According to DFT (r2SCAN), Pd5AlP in P4/mmm has a volume of 15 Å3/atom.
According to r2SCAN+rVV10, K2YNpSe4 in P2/m has a volume of 29 Å3/atom.
According to DFT (r2SCAN), HfZnGe in P4/nmm has a volume of 17 Å3/atom.
Experimentally, (C4H8N10)Cl2·2H2O (P-1) has a volume of 9.98 Å³/atom (93 K, diffraction). According to r2SCAN+rVV10, (C4H8N10)Cl2·2H2O in P-1 has a volume of 10 Å3/atom.
At the r2SCAN+U level, Fe(SO4)2 in P1 shows a volume of 13 Å3/atom.
Measurements on RbNH2SO3 (Pbca) find a volume of 13.11 Å³/atom (298 K, diffraction). According to DFT (r2SCAN), RbNH2SO3 in Pbca has a volume of 13 Å3/atom.
At the r2SCAN+U+rVV10 level, TlCuMnCl6 in C2 shows a volume of 26 Å3/atom.
According to r2SCAN+rVV10, ordered Rb0.25K0.5Na0.25I in P2/m has a volume of 42 Å3/atom.
At the r2SCAN+rVV10 level, LaBi2 in Cmcm shows a volume of 32 Å3/atom.
At the DFT (r2SCAN) level, Li2In(HPO4)(PO4) in P21 shows a volume of 11 Å3/atom.
At the r2SCAN+rVV10 level, Rb2AuAs in Cmcm shows a volume of 32 Å3/atom.
According to r2SCAN+rVV10, RbYAuTe3 in Cmcm has a volume of 33 Å3/atom.